Calculated properties

formula & symmetry & system & observed & method & remark & result \\
\hline
zinc germanium nitride & #160 & at 10 GPa & ZnGeN2 (Pna21) at ambient pressure: highest zone-centre phonon = 785.9 cm⁻¹ (single crystal, polarized micro-Raman) & PET-MAD-S 1.6 (machine-learned potential) & without LO-TO splitting & top optical phonon 845 cm-1 \\
AuITe$_{2}$ & #51 & -1.6% [010] uniaxial strain & AuITe2 (Pmma): a = 12.579, b = 4.056, c = 4.741 Å (diffraction, on the paper's own axes) & r²SCAN & - & lattice constant a 13.06 Å; lattice constant b 4.026 Å; lattice constant c 4.829 Å; density 7.572 g/cm³; mean distance to the nearest neighbour 2.885 Å; shortest distance from Au to its first shell of neighbours 2.702 Å \\
Ge$_{7}$Sn$_{5}$ & #146 & - & - & MS2 & doubtful: it includes the strain energy of another functional's geometry & energy of formation 0.05 eV/atom \\
Ni$_{9}$Sm$_{2}$Zn$_{3}$ & #21 & - & - & GGA-PBE & - & volume 13.8 Å³/atom \\